Calculations on P-site Ge (site 5 of 5) in Ga6P5As (space group P3m1) (x_Ge = 5%) with r²SCAN (remark: doubtful: the moment doesn't fit the electron count, so bands are partly filled on this k-mesh) yield a net spin moment of the cell of 0.556 μB and a largest spin moment on one atom of 0.077 μB.
Calculations on Li2TaNbO6 (space group R3) with PBEsol yield a volume of 10.5 Å³ per atom.
In experiments on bulk MgSiO3 (enstatite, Pbca), the band gap is 8.8 eV (300 K, normal-incidence specular reflectance). With PBE0@PBE, we obtain for the (0001) surface of akimotoite (magnesium metasilicate) (t_film = 9.2 Å) a calculated smallest direct gap of 6.360 eV.
Calculations on a (110)-oriented PtGa surface (space group P2_13) (t_film = 10.4 Å) with PBE yield a work function of 4.73 eV.
With PBE, we obtain for Hg-site Al in Cd2HgS2Se (space group P3m1) (substitution level 1/4) (remark: doubtful) a substitution energy of -1.29 eV.
With HSE06@PBE, we obtain for a 2D sheet of Bi2Sb2Se3Te3 (space group Cm) (1-layer slab) a calculated smallest direct gap of 1.501 eV.
With PBEsol, we obtain for a (11-20)-oriented Al2Ni surface (space group P-3m1) (t_film = 7.0 Å) a surface energy of 1.58 J/m².
Calculations on NaO3I (space group P213) with PBE+D4 yield a calculated band gap of 3.17 eV.
Calculations on N-site C (next to 3 Al and 1 Sc) in ScAlN2 (space group P3m1) (substitution level 1/18) with PBE (remark: doubtful) yield a net spin moment of the cell of 1 μB.
With PBEsol, we obtain for the (001) surface of rock-salt LaTe (space group Fm-3m) (6.4 Å film) a density of states within about 0.2 eV of the Fermi level of 0.531 states/eV per atom.
As measured, HfO2 (phase not stated) has an electron affinity of 2.5 eV. Calculations on a (010)-oriented polar orthorhombic hafnium oxide surface (space group Pca2_1) (t_film = 10.1 Å) with HSE06@PBE yield an electron affinity of 3.01 eV.
With r²SCAN, we obtain for Sr3ZrNb2O9 (space group P-3m1) a density of states within about 0.4 eV of the Fermi level of 0.228 states/eV per atom.
With PBEsol, we obtain for a neutral Y vacancy defect in YCoGa5 (space group P4/mmm) (28-atom supercell) a density of states within about 0.4 eV of the Fermi level of 0.380 states/eV per atom.
Calculations on TiSiC2 (space group P6_3mc) with HSE03 yield a calculated widest gap near the Fermi level of 1.805 eV and a calculated gap between filled and empty levels of 1.805 eV.
Calculations on a 2D sheet of indium monoselenide (space group R3m) (N = 2 layers) with r²SCAN yield an ionization potential of 5.92 eV.
Calculations on a sheet of HfSn2S5Se (space group Cm) (1 layer) with r2SCAN+D3(BJ) yield an energy of formation of -0.87 eV per atom.
With PBEsol, we obtain for beta′-AgZn (remark: doubtful) a density of states within about 0.4 eV of the Fermi level of 0.230 states/eV per atom.
Calculations on a (11-20)-oriented GaAlP2 surface (space group P3m1) (t_film = 7.7 Å) with r²SCAN yield a surface energy of 0.87 J/m².
Calculations on CrMoN2 (space group P6_3/mmc) with PBEsol yield a lattice constant a of 2.741 Å and a lattice constant c of 10.85 Å.
With revTPSS, we obtain for Hf3CN2 (space group P21/m) (remark: doubtful: it includes the strain energy of another functional's geometry) an energy of formation of -1.67 eV per atom.
Calculations on MgCdSe2 (space group P3m1) with AM05 (remark: doubtful: it includes the strain energy of another functional's geometry) yield an energy of formation of -0.91 eV per atom.
Calculations on a (11-20)-oriented copper chromium disulfide surface (space group R3m) (t_film = 5.2 Å) with r²SCAN yield a surface energy of 0.80 J/m².
Measurements on FeCl2 (R-3m) find a volume of 21.91 Å³/atom (diffraction). With rev-vdW-DF2, we obtain for CdI2-type ferrous chloride a volume of 20.3 Å³ per atom.
As measured, SbI3 (R-3) has a formation enthalpy of -100.5 kJ/mol (298 K). With PBE+D3(BJ), we obtain for rhombohedral antimony triiodide an energy of formation of -0.67 eV per atom.
In experiments on Ge2SSe (alloy, Pnma), the ionisation energy is 5.6 eV (XPS). With HSE06@PBE, we obtain for a sheet of Ge2SSe (space group Pmc21) (4 layers) (remark: doubtful) an ionization potential of 4.52 eV.
With revPBE+D3(BJ), we obtain for a 2D sheet of cadmium chloride (space group R-3m) (N = 5 layers) an electron affinity of 4.35 eV.
In experiments on SnO (tetragonal, PbO (red) type, P4/nmm), the density is 6.4 g/cm³ (X-ray). With PBE+D3(BJ), we obtain for tin monoxide (space group Pmn2_1) a lattice constant a of 3.330 Å, a lattice constant b of 5.682 Å, a lattice constant c of 3.944 Å, a density of 5.995 g/cm³, a mean distance to the nearest neighbour of 2.142 Å and a mean spacing of the layers of 5.683 Å.
With PBEsol, we obtain for a neutral N interstitial in willemite-II silicon nitride (56-atom supercell) a net spin moment of the cell of 1 μB and a largest spin moment on one atom of 0.216 μB.
Calculations on ZrSnGe4Si2O16 (space group Cm) with r²SCAN yield a hole mass (harmonic mean over directions) of 1.483 m_e and an energy of mixing from SnGe2SiO8 and ZrGe2SiO8 in the Pm structure of 4.680 meV/atom.
Calculations on the (010) surface of MoFe (space group Cmme) (8.3 Å film) with PBE (remark: doubtful: it includes the strain energy of another functional's geometry) yield a surface energy of 2.41 J/m².
With RPBE, we obtain for neutral interstitial H in In3Ga2Sb2As3 (space group Cm) (30-atom cell, chemical potentials of the pure elements) (remark: doubtful: it includes the strain energy of another functional's geometry) a defect formation energy of 1.01 eV.
With PBEsol, we obtain for a (11-20)-oriented TiTaC surface (space group R3m) (t_film = 6.2 Å) a surface energy of 3.47 J/m².